Task: estimate the DFT (PBEsol) result for the (111) surface of diamond-cubic germanium (9.9 Å film, hydrogen-capped).
Answer: excess energy per unit surface area vs. the bulk and free H2 molecules 0.310 J/m²

Q: What does HSE03 give for the (100) surface of wurtzite-derived magnesium germanium nitride (5.5 Å film)?
A: The ionization potential (IP) is 5.54 eV.

Task: estimate the PET-OMAD-S (machine-learned potential) result for the (010) surface of orthorhombic Ga3PAs2 in Imm2, no. 44 (6.0 Å film).
Answer: surface energy σ 0.69 J/m²

Task: estimate the DFT (PBEsol) result for the (010) surface of orthorhombic CoFe in Cmmm, no. 65 (4.0 Å film).
Answer: workfunction 4.98 eV

Task: estimate the PBE+D3(BJ) result for the (100) surface of Rb2S3 in Cmc21 (7.6 Å film).
Answer: electron affinity (EA) 2.24 eV

Q: What does CHGNet 0.3.0 (machine-learned potential) give for rhombohedral CoNiZrTiO6 in R3, no. 146?
A: The volume is 11.1 Å³/atom.

Measurements on GaP (F-43m) find a surface energy of 2.6 J/m² (single crystal, (100) face, indentation bend fracture).
Q: What does DFT (r2SCAN) give for the (10-10) surface of wurtzite gallium(III) phosphide (16.8 Å film) (remark: doubtful: it includes the strain energy of another functional's geometry)?
A: The surface energy σ is 0.78 J/m².

Task: estimate the SevenNet-0 (machine-learned potential) result for the neutral Se self-interstitial (Se_i) in tetragonal Sc2O2Se in I4/mmm, no. 139 (25-atom cell, from the pure elements).
Answer: energy of formation 0.49 eV

Q: What does DFT (PBE) give for a sheet of ZrS2?
A: The ionization potential (IP) is 6.59 eV.

Experiment gives Co2FeGe (Fm-3m) a saturation moment per atom of 1.42 μB (polycrystal, saturation magnetisation at 5 K).
Q: What does DFT (LDA) give for full-Heusler Co2FeGe?
A: The net magnetization is 1.24 μ_B/atom.

Task: estimate the DFT (PBE) result for a neutral N vacancy (next to 2 Ge and 1 Si) in Ge3Si3N8 in R3 (28-atom cell).
Answer: total spin magnetic moment of the cell 1 μB and maximum site-projected spin moment 0.189 μB

Task: estimate the MACE-MPA-0 (machine-learned potential) result for a sheet of Hf2ZrNb2S10 in Cm (1 layer) (remark: doubtful: it includes the strain energy of another functional's geometry).
Answer: ΔH_f -1.31 eV/atom

When Zn0.6Mg0.4O (alloy, wurtzite, P63mc) is measured, the optical gap is 4.35 eV (film, 298 K, direct-gap plot, excitonic edge, barrier layer, optical transmittance).
Q: What does AM05+U give for a substitutional N impurity at the O site (N_O) (site 3 of 3) in orthorhombic Mg2Zn3O5 in Imm2, no. 44 (20% N) (remark: doubtful: the moment doesn't fit the electron count, so bands are partly filled on this k-mesh)?
A: The calculated largest energy gap near the Fermi level is 1.011 eV and the calculated ε(lowest unoccupied) − ε(highest occupied) is 0.000 eV.

Q: What does DFT (PBE) give for monoclinic WMoGe2Si2 in C2/m, no. 12?
A: The volume is 14.5 Å³/atom.

Task: estimate the DFT (PBE) result for orthorhombic CoNiGeSi in Pmc21, no. 26.
Answer: mean density of states in a window of roughly ±0.2 eV centred on E_F 0.352 states/eV per atom

Task: estimate the DFT (PBE) result for orthorhombic GaAlP2 in Pmc21, no. 26.
Answer: unit cell dimension a 3.886 angstrom, lattice constant b 6.722 angstrom, lattice parameter c 6.389 angstrom, calculated density 3.157 g/cm^3, mean nearest-neighbour (NN) spacing 2.379 angstrom and separation of the closest pair of atoms 2.377 angstrom

Q: What does DFT (r2SCAN) give for a substitutional S impurity at the Br site (S_Br) in monoclinic Li3Cl2Br in C2/m, no. 12 (1 in 5)?
A: The total spin magnetic moment of the cell is 1 μB and the maximum site-projected spin moment is 0.480 μB.

Task: estimate the PET-OMat-S (machine-learned potential) result for the (11-20) surface of rhombohedral Pb2SSe in R-3m, no. 166 (6.5 Å film).
Answer: surface energy σ 0.52 J/m²

Task: estimate the DFT (PBEsol) result for the (0001) surface of hexagonal Mo3TlTe3 in P63/m, no. 176 (9.2 Å film).
Answer: electron affinity (EA) 4.34 eV

Q: What does DFT (PBE) give for orthorhombic PdNi in Pmmn, no. 59?
A: The compression modulus is 174 GPa.

Q: What does DFT (PBEsol) give for a neutral Zn vacancy (5-fold site) in ThZn4 in I4/mmm (under -1.5% of biaxial strain in the (001) plane, 25-atom cell)?
A: The mean outward displacement of first-shell atoms from the defect site is -0.251 angstrom and the max. displacement of host atoms is 0.355 angstrom.

In the lab, SnS2 (P-3m1) shows a band gap of 2.27 eV (monolayer).
Q: What does HSE06@PBE give for a two-dimensional structure of 2H-tin(IV) sulfide in P-3m1, no. 164 (1 layer)?
A: The calculated energy band gap is 2.38 eV.

When InSe (layered, R3m) is measured, the electron affinity is 4.45 eV (few layers).
Q: What does PBE+D3(BJ) give for a two-dimensional structure of epsilon-indium(II) selenide (1 layer)?
A: The electron affinity (EA) is 4.37 eV.

Q: What does DFT (PBEsol) give for the (010) surface of monoclinic Cu2SnS3 (dicopper tin trisulfide) in Cc, no. 9 (5.7 Å film) (remark: doubtful)?
A: The workfunction is 4.92 eV.